Simulation summary

ScWN3 (R3c)
functional: HSE
calculated band gap Eg: 2.4 eV

AgMg2GaS4 (I-42m)
functional: r²SCANh
calculated band gap Eg: 3.3 eV

BaSr3O4 (Pm-3m)
functional: HSE
calculated band gap Eg: 3.9 eV

orthorhombic LaTaO4
functional: HSE
calculated band gap Eg: 4.9 eV

IOF3 (P212121)
functional: r²SCAN+D4
calculated band gap Eg: 4.0 eV

mullite-type Bi2Ga2Al2O9
functional: HSE
calculated band gap Eg: 4.2 eV

CF-type CaAl2O4
functional: HSE
calculated band gap Eg: 6.8 eV

Hf4IrAg (P4/mmm)
functional: r²SCAN
calculated band gap Eg: 0.0 eV

InGeTe3 (P-31m)
functional: rev-vdW-DF2
calculated band gap Eg: 0.2 eV

Bi3InS6 (P2_1/m)
functional: HSE
calculated band gap Eg: 1.8 eV

InAlSe3 (P6_1)
functional: HSE
calculated band gap Eg: 2.6 eV

CaLaMgTaO6 (Pc)
functional: r²SCAN
calculated band gap Eg: 4.7 eV

RbCo3O6 (C2/m)
functional: HSE
calculated band gap Eg: 2.7 eV

Ca3VN3 (Cmcm)
functional: TASK
calculated band gap Eg: 1.5 eV

ScInS3 (I41/amd)
functional: HSE
calculated band gap Eg: 2.4 eV

BaYAgTe3 (Cmcm)
functional: HSE
calculated band gap Eg: 1.4 eV

Cu9In11Se20 (I-4)
functional: HSE
calculated band gap Eg: 0.3 eV

Rb2Cd(CO3)2 (R-3m)
functional: an optimally tuned hybrid with spin-orbit coupling
calculated band gap Eg: 7.0 eV

K2NaInSb2 (Cmce)
functional: HSE
calculated band gap Eg: 1.2 eV

Ga2SnTe (I-42d)
functional: HSE
calculated band gap Eg: 0.6 eV

AgZnGaS3 (I-42d)
functional: r²SCAN
calculated band gap Eg: 1.7 eV

Hf3O3N2 (Cmcm)
functional: DD-RSH-CAM with spin-orbit coupling
calculated band gap Eg: 5.4 eV

MgS (F-43m)
functional: GW (G0W0@r²SCAN)
calculated band gap Eg: 5.6 eV

Te2O5 (P21)
functional: HSE
calculated band gap Eg: 3.2 eV

As2Te2Se (R-3m)
functional: HSE
calculated band gap Eg: 0.8 eV
experiment: As2Te2Se (amorphous): optical gap 0.83 eV (298 K, photon energy where absorption coefficient is about 8 cm-1, optical transmission)

ScPd4Al3 (R-3m)
functional: r²SCAN
calculated band gap Eg: 0.0 eV

alpha-La2W2O9
functional: HSE
calculated band gap Eg: 4.6 eV

Zr3Ti2Ge3 (P6_3/mcm)
functional: r²SCAN+rVV10
calculated band gap Eg: 0.0 eV

TlTiSbO6 (P312)
functional: DD-r²SCANH with spin-orbit coupling
calculated band gap Eg: 3.6 eV

BaSeO4 (Pnma)
functional: r²SCAN+rVV10
calculated band gap Eg: 4.9 eV

fcc La (Fm-3m)
functional: r²SCAN
calculated band gap Eg: 0.0 eV
experiment: band gap 0 eV (a metal, no gap)

Ba2Cd(BO3)2 (C2/m)
functional: HSE
calculated band gap Eg: 5.0 eV